First-principles data

At the an optimally tuned hybrid (PBE-based, with a spin-orbit correction) level, CdZn3(CN2)4 in C2 shows a theoretical E_g,dir − E_g,fund (OT hybrid functional) of 0.40 eV. According to PBEsol, TiV2C3 in P-3m1 has a bulk resistivity at room temperature of 36.2 uOhm cm. According to r2SCAN, rhombohedral hafnium tantalum carbide (Hf3Ta7C6) in R-3m has a crystal density of 14.22 g/cm^3, an energy relative to the most stable decomposition products of 22 meV/atom, an atomisation energy per atom of 8.32 eV atom⁻¹ and a total density of states (TDOS) at E_F of 0.16 per eV per atom. At the r2SCAN+D4 level, TaW2B3 in Cmcm shows an average volume per atom of 10.5 Å³ per atom. According to r2SCAN, cubic scandium selenide (Sc3Se4) in Pm-3m (spin-orbit: if heavy) has an electrical resistivity of a square nanowire 8 nm wide at 300 K (r2SCAN, with any SOC correction) of 43.8 uOhm cm. At the derived from AMSET without the carriers' screening of phonons (r2SCAN's bands fitted to HSE06's, with spin-orbit coupling), and from the phonons' Boltzmann equation (r2SCAN+rVV10) level, Bi4Se3S3 in Pmc21 shows a ZT at optimal n-type doping (T = 300 K, calculated κ_L) of 0.12. According to HSE06, NdMoN3 in Pna21 (remark: 4f levels left out) has a theoretical band gap of 1.91 eV. According to r2SCAN, orthorhombic NaSrLaZn3O6 in P212121 has an E_f of -2.26 eV atom⁻¹. According to HSE06, monoclinic NbSbO5 in Cc has a magnetic moment per atom of 0.00 Bohr magnetons per atom. According to r2SCAN+rVV10, AgMg2AlTe4 in I-4 has an average volume per atom of 31.8 Å³ per atom. At the r2SCAN level, tetragonal BeSiS3 in P42/mcm shows an E_f of -0.90 eV atom⁻¹. At the r2SCAN level, the (10-10) surface plane of trigonal silver indium aluminum oxide (Ag2InAlO4) in P-3m1 shows a surface formation energy of 0.58 J/m². At the phonons alone in r2SCAN, at 300 K level, tetragonal lithium platinum germanide (Li3PtGe2) in I41/amd shows an electronic mean free path ℓ at T = 300 K calculated with r²SCAN of 7.5 nm. At the HSE06 level, CaBe2O3 in P-62m shows a theoretical smallest direct gap of 6.01 eV, a crystal density of 2.68 g/cm^3 and an energy relative to the most stable decomposition products of 61 meV/atom. At the r2SCAN+rVV10 level, tetragonal BaLaZrTiN4 in P4mm shows a lowest principal plasma energy of 2.83 eV, a ratio of the two largest principal plasma energies (smaller/larger) of 1, a total solar absorptance of a smooth, flat surface of 70 %, a daylight transmittance at a film thickness of 10 nm of 73 %, a plasmonic quality factor −ε_1/ε_2 at 1550 nm of 0.00 and an optical reflectivity at a wavelength of 1550 nm of 42 %. At the r2SCAN+rVV10 level, the (10-3) surface plane of monoclinic potassium sodium aluminum antimonide (KNaAl2Sb8) in P21/m (remark: perhaps lowered by a distortion) shows a surface formation energy of 0.58 J/m². According to r2SCAN+D4, from the optical spectrum, 1T-TiSe2 in P-3m1 (wavelength: 700, thickness: 10) has a Drude plasma frequency of 1.56 eV. In experiments on TiSe2 (P-3m1), the plasma energy is 0.992 eV (single crystal, in the basal plane, 300 K, Drude-Lorentz fit to infrared reflectance). At the TASK level, orthorhombic rubidium palladium phosphide (Rb2PdP2) in Cmcm shows a theoretical difference between the minimum direct gap and the fundamental gap with the TASK functional of 0.11 eV. According to anisotropic Eliashberg theory in r2SCAN, orthorhombic magnesium niobium boride (MgNbB4) in Immm (spin-orbit: if heavy) has an anisotropic Eliashberg T_c (r2SCAN, with any spin-orbit correction) of 0.0 K. At the r2SCAN level, tetragonal AlSbO4 in P-421m shows an incompressibility of 224 GPa. At the r2SCAN level, hexagonal nickel indium germanide (Ni3InGe2) in P6/mmm shows a modulus of rigidity of 67 GPa and an E of 175 GPa. According to Boltzmann equation in the hybrid HSE06, trigonal yttrium scandium nitride (Y2ScN3) in P-3m1 has an off-diagonal fraction κ_OD/κ_L at 300 K from phonon Boltzmann transport at the HSE06 level of 3.82 %, a lattice thermal conductivity anisotropy ratio κ_max/κ_min at 300 K (BTE, HSE06) of 1.06, a lattice thermal conductivity along the least conductive direction at 300 K (BTE, HSE06) of 11.97 W/(m K), an average phonon broadening relative to mode frequency at 300 K from the BTE with the HSE06 hybrid functional of 2.02 % and a directionally averaged HSE06 κ_L at 300 K of 12.5 W/(m K). According to PBEsol, the (0001) surface of V2Au3N in P-3m1 has a surface formation energy of 1.09 J/m². According to r2SCAN, rhombohedral Ta-Ru-Zn-Sn compound Ta2Ru4ZnSn(0001) surface in R-3m has an E_vac − E_F of 4.35 eV. According to vdW-DF-cx, orthorhombic lanthanum tin telluride (La2SnTe7) in Cmmm has an E_f of -0.92 eV atom⁻¹. At the r2SCAN+rVV10, from the optical spectrum level, B2 HfCo shows a Drude plasma frequency of 4.80 eV. At the r2SCAN+rVV10 level, Tl2BaSnSe4 in P-421c shows a magnetic moment per atom of 0.00 Bohr magnetons per atom. At the r2SCAN+rVV10 level, hexagonal scandium zirconium nitride (ScZrN) in P-6m2 shows an incompressibility of 127 GPa. According to PBEsol, Ti5Si2C3 in R-3m has a theoretical band gap of 0.00 eV. At the r2SCAN, quasi-harmonic to first order level, elpasolite-type Cs2AgInF6 shows a r²SCAN orientation-averaged coefficient of linear thermal expansion at 300 K of 20.2 ppm/K, a r2SCAN Grüneisen parameter γ at 300 K of 1.39 and an α_V B_T (300 K, r²SCAN) of 2.84 MPa/K. At the r2SCAN level, V7SbO20 in P4/n shows a clamped-ion dielectric permittivity ε(∞) of 5.87. According to PBEsol, cubic strontium aluminum rhodium oxide (Sr2AlRhO6) in Fm-3m has a modulus of rigidity of 102 GPa and an E of 258 GPa.